Computed values

GaAs, neutral arsenic antisite on the gallium site, periodic cell with 32 atoms by HSE06@PBE → computed largest energy gap near the Fermi level 0.390 eV, computed energy separation between the highest filled and lowest empty states 0.390 eV [measured: undoped GaAs (cubic, F-43m): band gap = 1.42 eV (direct)]
TaSi2C3 [P3m1], neutral Ta-on-Si antisite (site 4 of 4), 48-atom cell by PBEsol → DOS within ~0.4 eV of E_F 0.193 states/eV per atom
SbAsO4, nitrogen substituting for oxygen (site 3 of 3) in a sheet, 1 out of 16 by PBEsol+D3 → ionisation energy 6.5 eV
ScGeSbTe4 [#160], neutral scandium antisite on the antimony site, 28-atom cell, chemical potentials of the pure elements by rVV10 → E_f -2.5 eV
ScInGaN3 [P3m1] by PBEsol → cell parameter a 3.163 Å, length of lattice vector c 7.628 Å
Al5P2As3 [#160], neutral arsenic vacancy (site 3 of 3), 40-atom cell, chemical potentials of the pure elements by PBEsol → E_f 3.7 eV
TiZrPb2O6 [#225] by PBE → m_h* (harmonic average over directions) 0.452 mₑ
WIrRu2O8 [P2/m] by rSCAN (remark: doubtful: it includes the strain energy of another functional's geometry) → E_form -1.4 eV per atom
AlGaCu [#216], (110) facet, 8.1-Å-thick slab by PBEsol → work function 4.7 eV
NbWS3Se [P3m1], neutral Se-on-W antisite, 24-atom cell by PBE+D3(BJ) → average outward relaxation of the first-neighbor shell around the defect 0.101 Å, maximum host-atom displacement Δr_max 0.188 Å
Hf2S [#194], (10-10) facet, 8.8-Å-thick slab by PBE → surface formation energy 2.0 J/m2
PtLi2Sb [#216] by PBE → E_form -0.7 eV per atom
AlGa5N6 [#157], neutral nitrogen vacancy (site 3 of 3), periodic cell with 36 atoms by PBEsol → average outward relaxation of the first-neighbor shell around the defect -0.060 Å, maximum host-atom displacement Δr_max 0.082 Å
AgZr2, slab cut parallel to the (001) plane, slab thickness of about 12 Å by PBEsol → computed E_g 0.0 eV
Sn2ZrHfS8 [#156], neutral hydrogen in an interstitial position, 36-atom cell, chemical potentials of the pure elements by PBE+D3(BJ) → E_f 0.6 eV
Fe2GeSi [#4], (100) facet, 9.1-Å-thick slab by PBE → average nearest-neighbor distance 2.356 Å, film thickness (nucleus to nucleus) 8.049 Å, shortest interatomic distance d_min 2.324 Å
ZrHfN2Cl2 [#160], ultrathin sheet, 2 layers thick by PBE (remark: doubtful) → ionisation energy 6.6 eV
chalcopyrite InCuS2, (110) facet, 5.8-Å-thick slab by PET-OMAD-S (machine-learned potential) → surface formation energy 0.5 J/m2
Ga3In3P4As2 [#156], antimony substituting for arsenic (next to 4 In), 1 out of 6 by SevenNet-l3i5 (machine-learned potential) → ΔE_sub 0.6 eV
CuGaSSe [P3m1], (11-20) surface, 3.9 Å film by PBEsol → ionisation energy 5.4 eV
Zn2Cd3S5 [#8] by PBEsol → cell parameter a 13.18 Å, unit cell dimension b 3.962 Å, length of lattice vector c 9.793 Å, crystal density 4.666 g cm⁻³, average nearest-neighbor distance 2.401 Å, lattice angle β of the conventional cell 119.0 deg
GaGe8Si3 [#1], intermediate defect pair by PBE → cell parameter a 8.010 Å, unit cell dimension b 8.026 Å, length of lattice vector c 10.72 Å, shortest Ga···Ga pair distance d_min 3.896 Å
ZnMgSe2 [#156] by PBEsol → electron effective mass m* 0.13 mₑ
BN [P-6m2] by HSE06@PBE → computed E_g 5.6 eV [measured: optical gap = 6.04 eV (deep-UV cryogenic micro-photoluminescence of the exciton)]